Crystal  Space group  Case  measured  Functional  Result
tetragonal ZrCuGe2 (zirconium copper germanide)  P4/nmm, No. 129  Pd substitutional on Cu (Pd_Cu), 1 out of 8  -  r2SCAN meta-GGA  substitutional energy -0.3 eV
monoclinic AlCuSeTe  Cc, No. 9  (010)-oriented surface, 12.2 Å thick film  -  mTASK  ionization potential 5.1 eV
tetragonal MgPd5Te (magnesium palladium telluride)  P4/mmm, No. 123  neutral Pd on the Te site (Pd_Te), supercell size: 28 atoms  -  r2SCAN meta-GGA  average nearest-neighbor outward relaxation at the defect site -0.006 Å; largest displacement of a host atom 0.022 Å
monoclinic As3Ga2In3PSb  Cm, No. 8  -  -  SevenNet-l3i5+D3(BJ) (machine-learned potential)  polycrystalline longitudinal sound velocity 3.974 km s⁻¹; aggregate shear-wave velocity VS 2.016 km s⁻¹; θD^el 224.9 K
orthorhombic AsCu3S4  -  Mn substitutional on As (Mn_As), 1 out of 4  undoped AsCu3S4 (Pmn21): band gap = 1.24 eV  HSE06 hybrid DFT  theoretical maximum gap around the Fermi energy 0.207 eV; theoretical electronic gap between occupied and empty levels 0.000 eV; net spin magnetisation per cell 2 μB; highest spin moment of any atom 3.743 μB
triclinic AgPS4  P-1, No. 2  -  -  HISS  theoretical maximum gap around the Fermi energy 1.547 eV; theoretical electronic gap between occupied and empty levels 1.547 eV
tetragonal Ir-Rh compound Ir3Rh2  I4/mmm, No. 139  neutral Ir-site vacancy (V_Ir) (next to 8 Ir and 4 Rh), supercell size: 25 atoms  -  DFT (PBEsol)  density of states within about 0.4 eV of the Fermi energy 1.097 states/eV per atom
Ta3WTi2C6  P-1  neutral W-on-Ti antisite, 24-atom cell, from the pure elements  -  DFT (PBEsol)  E_f 2.2 eV